Simulation summary

trigonal Cd4Hg2SeTe5 [#156], (0001) plane strained biaxially by -1.2% by GGA-PBEsol -> out-of-plane strain ε⊥ for the (0001) orientation 1.020 %
cubic Cs2PbGeI6 [#225] by GGA-PBE -> effective mass of electrons 0.12 m0
2H-SiC [#186], uniaxially strained by -1% along [1-100] by GGA-PBE (remark: without LO-TO splitting) -> ω_max(Γ) 819 cm⁻¹; vs experimental value: unstrained SiC (3-layer polytype, F-43m): highest zone-centre phonon = 795 cm⁻¹ (Raman)
orthorhombic ordered Ti0.5Hf0.5Ge [#65], at 5 GPa by LDA (remark: doubtful) -> Fermi-surface average of vF 3.971 10⁵ m/s
orthorhombic HfSnSi2O8 [#71] by r²SCAN -> average volume per atom 10 Å³ per atom
tetragonal ordered BaZr0.5Ti0.5O3 [#123], under uniaxial strain of +3% in the [001] direction, other dimensions fixed by r²SCAN (remark: doubtful) -> harmonic average of the effective mass of holes over crystal directions 1.353 m0
orthorhombic RbSrI3 [#62] by GGA-PBE -> ΔHf -1.8 eV/atom
rhombohedral LiNbO3 [#161], uniaxially strained by +1.6% along [0001] by GLLB-SC -> computed electronic band gap 6.0 eV; vs experimental value: unstrained LiNbO3 (R3c): optical gap = 3.8 eV (single crystal, onset of fundamental absorption, approximate)
rhombohedral ordered Mg0.5Cd0.5SnO3 [#146], (0001) plane strained biaxially by +1% by GGA-PBE -> out-of-plane strain ε⊥ for the (0001) orientation -0.814 %
TiSSe [P-6m2], P-6m2 order with 0% unlike pairs by PBE+D3(BJ) -> near-Fermi-level density of states (DOS, window half-width ≈ 0.4 eV) 0.410 states/eV per atom
cubic BeO [#216], (111) plane strained biaxially by -0.8% by GGA-PBE (remark: without LO-TO splitting) -> ω_max(Γ) 715 cm⁻¹; vs experimental value: unstrained BeO (bromellite, P63mc): highest zone-centre phonon = 1097 cm⁻¹ (Raman)
orthorhombic Pb2ZrSnO6 [#38], at 6 GPa by GGA-PBEsol -> computed electronic band gap 2.6 eV
rhombohedral Mn2Fe4HgGe [#166] by GGA-PBE (remark: not the ground state) -> average volume per atom 13 Å³ per atom
cubic ordered Hf0.75Ti0.25N [#221], under uniaxial strain of +1.5% in the [111] direction, other dimensions fixed by r²SCAN -> average distance from each atom to its closest neighbor 2.241 Å, shortest center-to-vertex distance in the Ti coordination polyhedron 2.241 Å, maximum distance from Ti to its first-shell neighbors 2.241 Å
VMoN2 [P-3m1] by LDA -> near-Fermi-level density of states (DOS, window half-width ≈ 0.2 eV) 0.468 states/eV per atom, Fermi-surface average of vF 4.975 10⁵ m/s
MnNi3Al2 [P4/mmm] by MACE-MPA-0 (machine-learned potential) -> average volume per atom 12 Å³ per atom
cubic perovskite GeTiO3 by revPBE (remark: doubtful) -> effective mass of electrons 0.30 m0
InAlPSb [P-4m2] by SevenNet-l3i5 (machine-learned potential) (remark: without LO-TO splitting) -> ω_max(Γ) 342 cm⁻¹
Cs2AgCoF6 [Fm-3m] by GGA-PBE -> net magnetization 0.3 μ_B/atom
tetragonal Zn2LaTaN4 [#119], at 6 GPa by GGA-PBEsol -> average volume per atom 12 Å³ per atom
tetragonal RhCuCd4 [#97] by r²SCAN (remark: doubtful: the k-mesh, or the interpolation on it, may be too coarse) -> near-Fermi-level density of states (DOS, window half-width ≈ 0.2 eV) 0.210 states/eV per atom
orthorhombic Co3Pd [#44], (010) plane strained biaxially by -1.2% by GGA-PBEsol -> cell parameter a 2.534 Å, cell length b 8.258 Å, c-axis length 4.347 Å, volumetric mass density 10.34 g/cm^3, average distance from each atom to its closest neighbor 2.478 Å, shortest center-to-vertex distance in the Pd coordination polyhedron 2.496 Å
tetragonal CuPbP2 [#122] by r²SCAN -> near-Fermi-level density of states (DOS, window half-width ≈ 0.2 eV) 0.502 states/eV per atom
WMoAl10 [P312] by PET-OMAD-S (machine-learned potential) -> ΔHf -0.2 eV/atom